{"formula": "monoclinic KSb", "sg": "No. 14", "xc": "rVV10", "mean atomic volume [Å3/atom]": 38.4, "experimental value": "volume = 37.39 Å³/atom (diffraction)"}
{"formula": "ZrSeS", "sg": "P3m1", "xc": "PBE+D3", "mean atomic volume [Å3/atom]": 23.1}
{"formula": "orthorhombic CaMgSi (calcium magnesium silicide)", "sg": "No. 62", "xc": "DFT-r2SCAN", "mean atomic volume [Å3/atom]": 22.7, "experimental value": "volume = 22.68 Å³/atom (100 K, diffraction)"}
{"formula": "CeMoO4Cl", "sg": "Pc", "xc": "PBE+D3", "mean atomic volume [Å3/atom]": 15.4, "experimental value": "volume = 15.71 Å³/atom (297 K, diffraction)"}
{"formula": "CrB-type PtZr", "xc": "DFT-HSE06", "mean atomic volume [Å3/atom]": 18.9, "experimental value": "PtZr (Pm-3m): volume = 18.13 Å³/atom (diffraction)"}
{"formula": "beta-tungsten oxide (O29W10)", "xc": "HSEsol", "mean atomic volume [Å3/atom]": 13.5, "experimental value": "volume = 13.67 Å³/atom (diffraction)"}
{"formula": "monoclinic Eu2O2(SO4) (europium oxysulfate)", "sg": "No. 15", "xc": "optB88-vdW", "mean atomic volume [Å3/atom]": 12.6, "experimental value": "volume = 12.36 Å³/atom (diffraction)"}
{"formula": "BiSeI", "sg": "Pnma", "xc": "vdW-DF2", "mean atomic volume [Å3/atom]": 38.8, "experimental value": "volume = 32.34 Å³/atom (293 K, diffraction)"}
{"formula": "tetragonal Mn3O8Ta2", "sg": "No. 88", "xc": "r²SCAN+rVV10", "mean atomic volume [Å3/atom]": 11.8, "experimental value": "volume = 11.81 Å³/atom (100 K, diffraction)"}
{"formula": "pyrochlore lanthanum hafnate", "sg": "No. 227", "xc": "PBE+D3", "mean atomic volume [Å3/atom]": 14.2}
{"formula": "fcc palladium", "xc": "HSE06+D3", "mean atomic volume [Å3/atom]": 14.2, "experimental value": "volume = 14.75 Å³/atom (diffraction)"}
{"formula": "Li2EuGeS4", "sg": "I-42m", "xc": "BEEF-vdW", "mean atomic volume [Å3/atom]": 21.3}
{"formula": "rock salt lanthanum phosphide", "xc": "DFT (LDA)", "mean atomic volume [Å3/atom]": 26.2, "experimental value": "volume = 27.18 Å³/atom (diffraction)"}
{"formula": "delafossite CuLaO2", "sg": "No. 166", "xc": "optB86b-vdW", "mean atomic volume [Å3/atom]": 18.0, "experimental value": "volume = 18.10 Å³/atom (diffraction)"}
{"formula": "monoclinic LiV3O8 (lithium trivanadate)", "sg": "No. 11", "xc": "rev-vdW-DF2", "mean atomic volume [Å3/atom]": 11.3, "experimental value": "volume = 11.48 Å³/atom (diffraction)"}
{"formula": "A15 trimolybdenum silicide", "sg": "No. 223", "xc": "BLYP", "mean atomic volume [Å3/atom]": 15.4, "experimental value": "volume = 14.58 Å³/atom (diffraction)"}
{"formula": "monoclinic KS8Sb5", "sg": "No. 7", "xc": "DFT-r2SCAN", "mean atomic volume [Å3/atom]": 27.1}
{"formula": "EuOs4Sb12", "sg": "Im-3", "xc": "HSEsol", "mean atomic volume [Å3/atom]": 23.2}
{"formula": "rock-salt CsF", "sg": "Fm-3m", "xc": "PET-MAD (a learned potential that was trained on r²SCAN), at its own relaxed structure and not DFT's", "mean atomic volume [Å3/atom]": 27.2, "experimental value": "volume = 27.11 Å³/atom (diffraction)"}
{"formula": "trigonal Pb5Ge3O11 (lead germanate)", "sg": "No. 143", "xc": "revPBE+D3", "remark": "D3 may have made this false", "mean atomic volume [Å3/atom]": 17.7, "experimental value": "volume = 16.95 Å³/atom (298 K, diffraction)"}
{"formula": "monoclinic LiO8W2Yb", "sg": "No. 13", "xc": "B3LYP", "mean atomic volume [Å3/atom]": 12.4, "experimental value": "volume = 11.82 Å³/atom (diffraction)"}
{"formula": "Pd3P2S8", "sg": "P-3m1", "xc": "OFR2", "mean atomic volume [Å3/atom]": 23.1, "experimental value": "volume = 22.54 Å³/atom (diffraction)"}
{"formula": "SrCd2Sb2", "sg": "P-3m1", "xc": "rVV10", "mean atomic volume [Å3/atom]": 31.7, "experimental value": "volume = 30.04 Å³/atom (diffraction)"}
{"formula": "rhombohedral PtTe", "sg": "No. 166", "xc": "BEEF-vdW", "mean atomic volume [Å3/atom]": 24.6, "experimental value": "volume = 22.65 Å³/atom (diffraction)"}